Zr3SbN [Cmcm] by r2SCAN → unscreened plasma frequency ω_p from the r²SCAN functional 2.83 eV, line resistivity at 8 nm linewidth and 300 K (square cross-section, r2SCAN) 64.5 μΩ-cm, ρ_ph(77 K) from Ziman's formula with r2SCAN 8.20 μΩ-cm, Drude scattering time τ at room temperature 10.5 fs, phonon-limited (1/ρ)(dρ/dT) at room temperature from r2SCAN 0.379 % per K, ρ_max/ρ_min over crystal directions in r2SCAN 2.21
MnPdO₄ [Cmmm] by HSE06 → theoretical min. direct gap 1.16 eV
Sc₄O₄SeS₂ [Pc] by HSE06 → theoretical E_g 2.5 eV
MgCdZn₂Se₄ [I4̄] by ensemble Monte Carlo (on r2SCAN's valleys corrected by HSE06) → electron drift velocity reduction from E_peak to 2E_peak 32 %, peak electron drift velocity 1.83 10⁷ cm/s, electric field to reach 90% of the maximum electron drift velocity 30 kV/cm, electron drift mobility in the field direction from Monte Carlo simulation 630 cm²/Vs, field E_p at the maximum of the electron velocity-field characteristic 39 kV/cm, electron ⟨E⟩ at 100 kV/cm 1.163 eV
Sc₅SiS₄ [I4/m] by r2SCAN → ρ_ph(300 K) along the best-conducting direction (r2SCAN, SOC-corrected where applicable) 19.60 μΩ-cm
GdIr2Ga2 [P4/nmm] by r2SCAN → ΔH_f -0.8 eV atom⁻¹
La2Sn2O7 [Fd-3m], temperature: 300, grain: 20 by Boltzmann equation in PET-MAD, on a structure that the potential relaxed and DFT didn't → mean LTC in 20 nm grains at room temperature from Boltzmann transport calculations using a machine-learned force field 2.41 W m-1 K-1
Sc₃Ni₄Ge₂Si₂ [Immm] by r2SCAN, quasi-harmonic to first order → mean linear thermal expansion coefficient at room temperature from r2SCAN 10.8 ppm/K, mean linear CTE (300–1000 K, r2SCAN) 11.7 ppm/K, mode-averaged Grüneisen parameter at room temperature calculated with the r²SCAN functional 1.76, constant-volume thermal pressure coefficient at room temperature from the r2SCAN functional 4.58 MPa/K
Li2WO4 [Fd-3m], temperature: 300 by Boltzmann equation in r2SCAN+U → directionally averaged κ_L at room temperature (BTE, r2SCAN+U) 1.93 W m-1 K-1, lowest directional κ_L at room temperature (r2SCAN+U, phonon BTE) 1.93 W m-1 K-1, κ_L,max/κ_L,min at room temperature from the r²SCAN+U phonon BTE 1.00, average phonon linewidth-to-frequency ratio at room temperature from the Boltzmann transport equation with r2SCAN+U 7.24 %, proportion of κ_lat due to intermode phonon tunnelling at room temperature (Boltzmann transport, r²SCAN+U) 23.27 %
HgTeI [C2/m] by r2SCAN+rVV10 → bulk modulus 20 GPa
Nb₃GeC [Cmcm] by r2SCAN → atomic volume 15 Å3/atom
Sc₃IrAg₂ [P3̄m1], temperature: 300 by PET-MAD, anharmonic (SCPH), on a structure that the potential relaxed and DFT didn't → lowest static mode wavenumber in the superlattice at room temperature from SCPH using a machine-learned force field 30 cm-1, static frequency of the softest cell-doubling mode at room temperature (SCPH, machine-learned potential) 53 cm-1, degree of anharmonicity at room temperature with zero-point vibrations included (SCPH, ML potential) 0.24, MLIP-based SCPH lattice vibrational free energy at room temperature -40.1 meV per atom, onset temperature of phonon stability (SCPH, ML potential) 0.0 K, anharmonicity score at room temperature for classical nuclei from SCPH with an ML potential 0.24
Sc₂RuZn₃ [P6₃/mmc] by r2SCAN → volumetric mass density 6.62 g cm⁻³, energy above the convex hull of competing phases 36 meV per atom, cohesive energy (E_coh) 3.56 eV atom⁻¹, DOS(E_F) 0.69 per eV per atom
orthorhombic zinc tin nitride [Pna2₁] by Boltzmann equation in r2SCAN → direction-averaged lattice contribution to the thermal conductivity at room temperature from Boltzmann transport theory at the r2SCAN level 45.38 W m-1 K-1, minimum over directions of the lattice thermal conductivity κ_l at room temperature from r2SCAN Boltzmann transport 44.19 W m-1 K-1, ratio of largest to smallest principal lattice thermal conductivity at room temperature from the phonon Boltzmann equation at the r²SCAN level 1.06, average relative linewidth ⟨Γ/ω⟩ at room temperature from the r2SCAN phonon Boltzmann equation 0.41 %, coherence fraction κ_C/(κ_P + κ_C) at room temperature from r2SCAN BTE calculations 0.49 %
stannite CuZn₂GaS₄ by r2SCAN → theoretical min. direct gap 1.75 eV
CaMnB₂O₅ [P2₁/c] by r2SCAN+U → shear modulus G 45 GPa, elastic modulus (E) 118 GPa
HfZr [P6̄m2] by r2SCAN → bulk modulus 105 GPa
RbLuO₂ [R3̄m] by r2SCAN → aa component of the lattice thermal conductivity tensor at room temperature (BTE with r2SCAN force constants) 11.33 W m-1 K-1, lattice thermal conductivity along the b axis at room temperature (BTE, r2SCAN) 11.33 W m-1 K-1, phonon thermal conductivity along the c axis at room temperature from r2SCAN Boltzmann transport calculations 5.09 W m-1 K-1, κ-weighted median phonon MFP (r2SCAN, BTE, 300 K) 21.3 nm, r2SCAN-BTE orientationally averaged lattice thermal conductivity at room temperature in the isotopically pure limit 9.33 W m-1 K-1, fractional four-phonon contribution to the inverse lifetime of heat-carrying phonons at room temperature from Boltzmann transport theory at the r2SCAN level 13.4 %
La₄MgMo₂O₁₂ [C2/m] by r2SCAN → shear modulus G 46 GPa, elastic modulus (E) 123 GPa
La₄O₄SeS₂ [Amm2] by r2SCAN → net magnetic moment μ 0.0 μB per atom
Co₃AlO₆ [R3] by r2SCAN+U → atomic volume 9 Å3/atom
Pt7Au2 [P-31m], (11-20) surface by r2SCAN+rVV10 → vacuum work function 5.6 eV
GeS₂ (germanium(IV) sulfide) [Ibam] by HSE06+D3 → atomic volume 25 Å3/atom; vs expt.: GeS2 (I-42d): volume 22.88 Å³/atom (diffraction)
LiRuO3 [R3c], (0001) surface by r2SCAN (remark: may be polar) → surface formation energy 1.3 J/m²